{"formula": "AcTaO4", "sg": "Pbca, #61", "xc": "r2SCAN", "volume [Å³ per atom]": 14}
{"formula": "ZrI2", "sg": "P63/mmc, #194", "xc": "r²SCAN+rVV10", "volume [Å³ per atom]": 31, "measured": "ZrI2 (P21/m): volume = 31.61 Å³/atom (diffraction)"}
{"formula": "Ni4VO4(PO4)F2", "sg": "P21/c, #14", "xc": "r²SCAN+U", "volume [Å³ per atom]": 11}
{"formula": "TiSiO4", "sg": "Cmmm", "xc": "r2SCAN", "volume [Å³ per atom]": 9}
{"formula": "Tm8CAs6", "sg": "Fm-3m, #225", "xc": "r2SCAN", "volume [Å³ per atom]": 24}
{"formula": "CaV2O6", "sg": "C2/c", "xc": "r²SCAN+U", "volume [Å³ per atom]": 16}
{"formula": "MgHf3B8", "sg": "Pmmm, #47", "xc": "r2SCAN", "volume [Å³ per atom]": 10}
{"formula": "BaLaBiTe", "sg": "P4/mmm, #123", "xc": "r2SCAN", "volume [Å³ per atom]": 40}
{"formula": "TiGe2O6", "sg": "P42/mnm, #136", "xc": "r2SCAN", "volume [Å³ per atom]": 10}
{"formula": "Nb2V4O9", "sg": "P-3c1", "xc": "r²SCANh", "volume [Å³ per atom]": 11}
{"formula": "Fe4RuSi5", "sg": "P4/mmm, #123", "xc": "r2SCAN", "volume [Å³ per atom]": 11}
{"formula": "PtGeP2", "sg": "Pbcn, #60", "xc": "r²SCANh", "volume [Å³ per atom]": 17}
{"formula": "Na2NiSi17", "sg": "Imma", "xc": "HSE06", "volume [Å³ per atom]": 20}
{"formula": "Ca2CrRe2O12", "sg": "Pba2, #32", "xc": "r2SCAN", "volume [Å³ per atom]": 17}
{"formula": "Bi2(SeO3)2(SeO4)", "sg": "C2/c", "xc": "HSE06", "volume [Å³ per atom]": 16, "measured": "volume = 14.59 Å³/atom (173 K, diffraction)"}
{"formula": "Ge2SiI6", "sg": "R-3, #148", "xc": "r²SCAN+rVV10", "volume [Å³ per atom]": 35}
{"formula": "Be2Al3BS8", "sg": "P-4, #81", "xc": "HSE06", "volume [Å³ per atom]": 18}
{"formula": "LiRh2Ga3", "sg": "P-3m1, #164", "xc": "PBEsol", "volume [Å³ per atom]": 13}
{"formula": "CaMg3BiSb2Te", "sg": "R-3m, #166", "xc": "optB86b-vdW", "volume [Å³ per atom]": 30}
{"formula": "BaOs2Si2", "sg": "Pnma, #62", "xc": "r2SCAN", "volume [Å³ per atom]": 20}
{"formula": "Mn3TaO8", "sg": "C2/m, #12", "xc": "HSE06", "volume [Å³ per atom]": 10}
{"formula": "AgNi4F12", "sg": "Pnnn", "xc": "r2SCAN", "volume [Å³ per atom]": 12}
{"formula": "Nd3O4F", "sg": "R-3m, #166", "xc": "r2SCAN", "volume [Å³ per atom]": 15}
{"formula": "TiAuGa", "sg": "F-43m, #216", "xc": "r2SCAN", "volume [Å³ per atom]": 18}